Calculated properties

When Mo2S3 (space group P21/m) is calculated with r²SCAN-L, the computed electronic band gap is 0.00 eV.

We ran r2SCAN on antiferroelectric potassium cyanide and found that its volume is 23.0 Å3/atom.

When Pb4Ga4GeS12 (space group P-421c) is calculated with optB88-vdW, the lattice constant a is 12.833 angstrom and the c is 6.137 angstrom. Experimentally, it has a = 12.673, c = 6.128 Å (tetragonal).

We ran HSE06 on Ru2Si3 (space group Pbcn) and found that its volume is 13.5 Å3/atom. In experiments on it, the volume is 13.45 Å³/atom (diffraction).

We ran BEEF-vdW on rock-salt CsF (space group Fm-3m) and found that its isotropic modulus of rigidity is 8.72 GPa, its Young's modulus (isotropic average) is 22.6 GPa, its Poisson's ratio of a randomly oriented polycrystal is 0.294, its C11 is 33.8 GPa, its C12 is 10.5 GPa and its C13 is 10.5 GPa. Experiment gives it a shear modulus of 9.61 GPa (NaCl structure, polycrystal, 298 K, Voigt-Reuss-Hill average of single-crystal constants, from single-crystal elastic constants), a Young's modulus of 25.41 GPa (NaCl structure, polycrystal, 298 K, Voigt-Reuss-Hill average of single-crystal constants, from single-crystal elastic constants), a Poisson's ratio of 0.323 (NaCl structure, polycrystal, 298 K, Voigt-Reuss-Hill average of single-crystal constants, from single-crystal elastic constants), a C11 of 44.06 GPa (NaCl structure, single crystal, 298 K, adiabatic, ultrasonic) and a C12 of 13.8 GPa (NaCl structure).

We ran optB86b-vdW on ThCr2Si2-type As2BaPd2 and found that its volume is 21.1 Å3/atom.

We ran B3LYP on beta-potassium hexafluoroaluminate (space group I4/m) and found that its ΔE_f is -3.45 eV/atom. Measurements on K3AlF6 (I41/a) find a formation enthalpy of -3326.3 kJ/mol (298 K).

We ran optB88-vdW on calcite-type FeBO3 (space group R-3c) (remark: in its own antiferromagnetic order) and found that its magnetic moment per atom is 0.00 μB/atom.

When rock-salt lithium iodide is calculated with PBE0, the computed electronic band gap is 5.98 eV. Measurements on LiI (Fm-3m) find a band gap of 5.9 eV.

When beryllium hexaaluminate (space group P2_1/c) is calculated with RPBE, the lattice constant a is 9.082 angstrom, the lattice parameter b is 14.074 angstrom, the c is 9.722 angstrom and the interaxial angle β is 90.02 degrees.

We ran r²SCAN+D3 on tantalum trichloride (space group C2/m) and found that its magnetic moment per atom is 0.00 μB/atom.

We ran PBE0 on elpasolite cesium sodium bismuth chloride and found that its ΔE_f is -1.73 eV/atom.